DFT results

DFT (PBEsol) run on Ta5Ge3 in I4/mcm finished: density of states within about 0.4 eV of the Fermi level = 0.374 states/eV per atom
DFT (PBEsol) run on MoP in P63/mmc, initial space group P63mc finished: density of states within about 0.4 eV of the Fermi level = 0.425 states/eV per atom, energy relative to the P63/mmc structure = 32.23 meV/atom
DFT (PBE) run on HfTi6N7 in C2/m finished: density of states within about 0.4 eV of the Fermi level = 0.412 states/eV per atom
DFT (PBE) run on CuCo7O8 in R-3m, lattice parameters set to LiCo7O8 values (remark: doubtful) finished: density of states within about 0.4 eV of the Fermi level = 1.053 states/eV per atom, spin polarisation near the Fermi level = -3.40 %
DFT (PBE) run on SrLa2Cu2O6 in I4/mmm finished: density of states within about 0.4 eV of the Fermi level = 0.192 states/eV per atom
RPBE run on Ru5GeSi2 in P2/m, -3% biaxial strain in the (100) plane (remark: doubtful: the average over energy may be far from the value at the Fermi level itself, and can even change the other way) finished: density of states within about 0.4 eV of the Fermi level = 0.727 states/eV per atom
DFT (PBEsol) run on FeNiO2 in C2/m, uniaxially strained by +1% along [010] (remark: doubtful: the average over energy may be far from the value at the Fermi level itself, and can even change the other way) finished: density of states within about 0.4 eV of the Fermi level = 0.749 states/eV per atom
DFT (LDA) run on TiAl5 in P-3m1 finished: density of states within about 0.4 eV of the Fermi level = 0.530 states/eV per atom
RPBE run on Ti2MoAlC2 in P63mc, at 7.5 GPa finished: density of states within about 0.4 eV of the Fermi level = 0.352 states/eV per atom
GFN1-xTB (tight binding) run on InB5As6 in Amm2, at 3 GPa (remark: doubtful: it relaxed to a cell whose proportions differ from the given one's by over 8%) finished: density of states within about 0.4 eV of the Fermi level = 0.147 states/eV per atom
r²SCAN+D3(BJ) run on SbGaNAs in Pm finished: density of states within about 0.4 eV of the Fermi level = 0.191 states/eV per atom
optB88-vdW run on monoclinic Nb6C5 in C2/m, +4.5% biaxial strain in the (010) plane finished: density of states within about 0.4 eV of the Fermi level = 0.356 states/eV per atom
vdW-DF-cx run on Hf2ZrVTe8 in P-3m1 finished: density of states within about 0.4 eV of the Fermi level = 0.448 states/eV per atom, spin polarisation near the Fermi level = 36.47 %, largest spin moment on one atom = 1.492 μB
WC run on C14 Laves phase TiFe2 finished: density of states within about 0.4 eV of the Fermi level = 1.296 states/eV per atom, spin polarisation near the Fermi level = -10.22 %, largest spin moment on one atom = 0.893 μB; vs experimental value: ordered moment 1.4 μB (for Fe, the largest, on the 6h site, at 4 K)
DFT (PBEsol) run on Au4AgPdSn6 in P3m1 finished: density of states within about 0.4 eV of the Fermi level = 0.367 states/eV per atom
DFT (PBEsol) run on TiV4Si3 in I4/mcm finished: density of states within about 0.4 eV of the Fermi level = 0.856 states/eV per atom
DFT (LDA) run on Ta3CN2 in Cm finished: density of states within about 0.4 eV of the Fermi level = 0.233 states/eV per atom
DFT (r2SCAN) run on TaNbSi2C4 in P3m1, P3m1 chemical order, 30% hetero-pairs finished: density of states within about 0.4 eV of the Fermi level = 0.320 states/eV per atom
DFT (r2SCAN) run on Mg10TlPb in C2 finished: density of states within about 0.4 eV of the Fermi level = 0.381 states/eV per atom
rVV10 run on HfGeNb2O8 in Pmm2 finished: density of states within about 0.4 eV of the Fermi level = 0.394 states/eV per atom
DFT (r2SCAN) run on ZrW5N6 in P-31m, uniaxially strained by -0.5% along [1-100] finished: density of states within about 0.4 eV of the Fermi level = 0.420 states/eV per atom
DFT (PBEsol) run on Sn3Si3C4Ge2 in Cm, +3% biaxial strain in (001), no Poisson relaxation finished: density of states within about 0.4 eV of the Fermi level = 0.130 states/eV per atom, energy relative to the unstrained cell = 22.07 meV/atom, mean in-plane stress, positive in tension = 6.941 GPa
DFT (PBE) run on CoZn5O6 in Cm (remark: not the ground state; doubtful) finished: density of states within about 0.4 eV of the Fermi level = 0.098 states/eV per atom, spin polarisation near the Fermi level = -82.05 %
r²SCAN+SOC run on Sn in Immm finished: density of states within about 0.4 eV of the Fermi level = 0.528 states/eV per atom
DFT (PBEsol) run on Ag2In in Pmm2 finished: density of states within about 0.4 eV of the Fermi level = 0.301 states/eV per atom
DFT (r2SCAN) run on Ba3Sn2Te7 in I4/mmm (remark: doubtful) finished: density of states within about 0.4 eV of the Fermi level = 0.314 states/eV per atom
SCAN run on IrCu3Al8 in C222, (001) plane strained biaxially by +1% finished: density of states within about 0.4 eV of the Fermi level = 0.374 states/eV per atom
DFT (PBEsol) run on Mg6CuO7 in R-3m (remark: doubtful) finished: density of states within about 0.4 eV of the Fermi level = 0.192 states/eV per atom, spin polarisation near the Fermi level = -92.34 %
DFT (PBE) run on Nb4CN3 in Pmn21 finished: density of states within about 0.4 eV of the Fermi level = 0.317 states/eV per atom, energy relative to the Pmm2 order = 0.433 meV/atom
DFT (LDA) run on TaTi2C2Si in P3m1, +4.5% shear strain between [1-100] and [11-20] (remark: doubtful: the average over energy may be far from the value at the Fermi level itself, and can even change the other way) finished: density of states within about 0.4 eV of the Fermi level = 0.337 states/eV per atom
DFT (PBEsol) run on PbSi3Ge4 in P3m1, -1.5% biaxial strain in the (0001) plane finished: density of states within about 0.4 eV of the Fermi level = 0.179 states/eV per atom, energy relative to the unstrained cell = 4.728 meV/atom, mean in-plane stress, positive in tension = -2.130 GPa
WC run on Pt7Ge2Si2 in P3m1 finished: density of states within about 0.4 eV of the Fermi level = 0.260 states/eV per atom